DFT results

With r²SCAN, we obtain for LaCrGe₃ in P6₃/mmc, no. 194 a maximum atomic magnetic moment μ_max of 2.79 Bohr magnetons, a μ0M of 0.00 T, a magnitude of the spin polarization at the Fermi level of 0.0 % and an energetic preference for ferromagnetism over the lowest-lying alternative ordering of -58 meV per magnetic atom. In the lab, it shows an ordered moment of 1.4 μB (hexagonal perovskite, for Cr, 5 K, neutron powder diffraction) and a saturation moment per atom of 0.25 μB (hexagonal).
Calculations on EuCu4As2 in R-3m with r²SCAN yield a maximum atomic magnetic moment μ_max of 6.74 Bohr magnetons, a μ0M of 0.71 T, a magnitude of the spin polarization at the Fermi level of 41 % and an energetic preference for ferromagnetism over the lowest-lying alternative ordering of 5 meV per magnetic atom.
With r²SCAN, we obtain for ErFe₂B₂ in I4/mmm, no. 139 (remark: 4f moments left out) a maximum atomic magnetic moment μ_max of 1.84 Bohr magnetons, a μ0M of 0.67 T, a magnitude of the spin polarization at the Fermi level of 28 % and an energetic preference for ferromagnetism over the lowest-lying alternative ordering of 9 meV per magnetic atom.
With r²SCAN, we obtain for TaCo2Ni in Ama2 (remark: the magnetic order is undecided) a maximum atomic magnetic moment μ_max of 1.26 Bohr magnetons, a μ0M of 0.00 T, a magnitude of the spin polarization at the Fermi level of 0.0 % and an energetic preference for ferromagnetism over the lowest-lying alternative ordering of -2 meV per magnetic atom.